First-principles data

## orthorhombic Ba2SiO4
HSEsol results
theoretical least direct gap: 6.45 eV

## jeppeite (K2Ti6O13) [C2/m]
r²SCAN+D3 results
theoretical least direct gap: 3.39 eV
experimental value: band gap = 3.5 eV (powder)

## 1T-TiS2
HSEsol results
theoretical least direct gap: 1.05 eV

## chalcopyrite ZnSnAs2
OFR2 results
theoretical least direct gap: 0.15 eV
experimental value: band gap = 0.59 eV (single crystal)

## Bi2Hg3S2Cl8 [C2/m], on the r2SCAN+rVV10 structure
G0W0 from HSE06 results
theoretical least direct gap: 5.01 eV
experimental value: optical gap = 3.26 eV (at an unstated temperature, by optical measurement)

## manganosite (MnO), on the r2SCAN+U structure
HSE06 hybrid DFT results
theoretical least direct gap: 3.56 eV

## EuCdGeSe4 [Ama2]
r²SCAN+rVV10 results
theoretical least direct gap: 0.16 eV
experimental value: band gap = 2.25 eV

## Tl2TeBr6 [P4/mnc]
HSE06 hybrid DFT results
theoretical least direct gap: 3.07 eV
experimental value: optical gap = 2.06 eV (optical)

## RbY(TeO3)2 [Pnma], on the r2SCAN structure
HSE06 with spin-orbit coupling results
theoretical least direct gap: 4.28 eV

## Cs2AgF4 [Cmce]
HSE06 hybrid DFT results
theoretical least direct gap: 3.35 eV

## K3B6O10Cl [R3m], on the r2SCAN structure
HISS results
theoretical least direct gap: 7.68 eV

## Sn2P2S6 [Pc], on the r2SCAN structure
an optimally tuned hybrid with spin-orbit coupling results
theoretical least direct gap: 3.18 eV

## orthorhombic Ca2Ge
HSE06 hybrid DFT results
theoretical least direct gap: 0.76 eV

## Sb2O3 [Fd-3m]
HSE06 hybrid DFT results
theoretical least direct gap: 4.66 eV
experimental value: Sb2O3 (Pccn): band gap = 3.32 eV (powder, UV-Vis diffuse reflectance)

## chalcopyrite AgAlSe2 [I-42d]
optB86b-vdW results
theoretical least direct gap: 1.11 eV
experimental value: band gap = 2.55 eV

## calomel (HgCl)
HSE06, corrected for spin-orbit coupling results
theoretical least direct gap: 4.40 eV

## YPtSb [F-43m]
B3LYP results
theoretical least direct gap: 0.69 eV
experimental value: band gap = 0.16 eV (high-temperature resistivity)

## half-Heusler TiNiSn
r²SCAN+rVV10 results
theoretical least direct gap: 1.39 eV

## α-Bi2O3
HSE06 hybrid DFT results
theoretical least direct gap: 3.69 eV
experimental value: Bi2O3 (β, tetragonal, P-421c): band gap = 2.58 eV

## In2Te3 [Imm2]
DFT (PBEsol) results
theoretical least direct gap: 0.14 eV
experimental value: In2Te3 (F-43m): smallest direct gap = 1.14 eV (298 K)

## jadarite (NaLiHSiB3O8)
HSEsol results
theoretical least direct gap: 7.16 eV

## monoclinic HfO2
r²SCAN0 results
theoretical least direct gap: 6.94 eV
experimental value: smallest direct gap = 5.61 eV (monoclinic, powder, 300 K, diffuse reflectance)

## BaLa2In2S7 [Pbam], on the r2SCAN structure
r²SCANh results
theoretical least direct gap: 2.32 eV

## PbCl2-type ThS2
HSEsol results
theoretical least direct gap: 1.54 eV